* AsS₂ (C2/m, monoclinic), -1% [010] uniaxial strain: GW (G₀W₀@r²SCAN) calculated E_g (direct) 2.144 eV
* SiGe₅O₁₂ (Cm, monoclinic), at a pressure of 4.5 GPa: HSE06 calculated E_g (direct) 5.747 eV
* Ba₂La₂O₅ (P2₁/c, monoclinic): MGGAC calculated E_g (direct) 4.544 eV
* rosiaite-type lead metaantimonate: WC calculated E_g (direct) 2.352 eV
* ordered Mg₀.₂₅Cd₀.₂₅Hg₀.₅Se (P-1, triclinic), -1.2% biaxial strain parallel to (010): HSE06 calculated E_g (direct) 2.107 eV
* calcium ferrite-type CaAl₂O₄, -1.5% biaxial strain parallel to (001): PBEsol calculated E_g (direct) 4.717 eV
* ordered Ge₀.₅Si₀.₅O₂ (P-42₁m, tetragonal), +0.8% biaxial strain parallel to (001): AM05 calculated E_g (direct) 3.073 eV
* SrSn3Ti4O12 (Amm2), at 4 GPa: GW (G₀W₀@r²SCAN) calculated E_g (direct) 2.592 eV
* HfSeI₂ (R3m, rhombohedral): HSE06 calculated E_g (direct) 2.427 eV
* arsenic triselenide (As₂Se₃) (C2/m, monoclinic), at a pressure of 3 GPa: rev-vdW-DF2 calculated E_g (direct) 0.485 eV; vs lab value: As2Se3 (phase not stated) at ambient pressure: smallest direct gap = 2.0 eV (single crystal, 300 K, optical absorption)
* GeSi₂ (P-3m1, trigonal), +1.2% biaxial strain parallel to (0001): r²SCAN0 calculated E_g (direct) 1.822 eV
* ordered Rb₂Te₀.₅S₀.₅Se₂ (Cm, monoclinic), biaxially strained by +2.4% in the (100) plane, cell otherwise fixed: r²SCAN calculated E_g (direct) 1.119 eV
* MgCdZn4O6 (P3): GW (G₀W₀@r²SCAN) calculated E_g (direct) 2.518 eV
* yttrium tantalate (YTaO₄) (Cmc2₁, orthorhombic), +3% [001] uniaxial strain: HSE06 calculated E_g (direct) 5.258 eV; vs lab value: unstrained YTaO4 (C2/c): optical gap = 5.0 eV (single crystal, absorption edge from Tauc plots of polarized transmittance)
* YIn₃AlN₅ (Imm2, orthorhombic): LDA calculated E_g (direct) 0.496 eV
* Ga₅H₉ (I4mm, tetragonal), at a pressure of 2 GPa: PBEsol+D3(BJ) calculated E_g (direct) 2.112 eV
* zinc blende Si₀.₅Sn₀.₅: LDA calculated E_g (direct) 0.686 eV
* magnesium gallate (MgGa₂O₄) (Pnma, orthorhombic): GW (G₀W₀@PBE) calculated E_g (direct) 4.985 eV
* C40H42 (P-1): mBEEF calculated E_g (direct) 1.825 eV; vs lab value: C40H42 (P-1): optical gap = 2.47 eV (film, optical absorption onset)
* ZnPbHg₄S₂Se₄ (Cm, monoclinic): r²SCAN0 calculated E_g (direct) 2.156 eV
* Ca₂H₃Br (P-3m1, trigonal): HLE17 calculated E_g (direct) 2.986 eV
* ordered Hg₀.₄Zn₀.₆Se₀.₈Te₀.₂ (R3m, rhombohedral), at a pressure of 4 GPa: r²SCAN calculated E_g (direct) 0.245 eV
* SrLa₂TiO₆ (R-3, rhombohedral), using the SrLa₂SnO₆ cell parameters: LAK calculated E_g (direct) 3.660 eV
* Ba₃SiS₄O (R3m, rhombohedral), at a pressure of 1 GPa: r²SCAN+SOC calculated E_g (direct) 3.284 eV
* copper(I) phosphide (Cu₃P) (Pm-3m, cubic): PBEsol calculated E_g (direct) 0.385 eV
* In₆GaN₇ (R3, rhombohedral): TASK calculated E_g (direct) 0.556 eV
* LaYH₂I₄ (C2/m, monoclinic), using the LaScH₂I₄ cell parameters: HSE03 calculated E_g (direct) 3.724 eV, orientationally averaged effective hole mass (harmonic average) 1.584 m_e
* barium hafnium sulfide (BaHfS₃) (R-3, rhombohedral): r²SCAN calculated E_g (direct) 2.987 eV
* paraelectric barium aluminate, +2.4% strain along [0001], no Poisson relaxation: WC calculated E_g (direct) 4.089 eV; vs lab value: unstrained BaAl2O4 (P63): band gap = 5.8 eV (approximate)
* LiNbO3-type lithium tantalate: r²SCAN calculated E_g (direct) 4.319 eV; vs lab value: smallest direct gap = 4.9 eV (298 K)
* Cs2Cu2ZrTe4 (C222): PBEsol calculated E_g (direct) 1.470 eV
* ordered Cd₀.₆₂₅Zn₀.₃₇₅Se₀.₇₅Te₀.₂₅ (R3m, rhombohedral): HSE06 calculated E_g (direct) 0.621 eV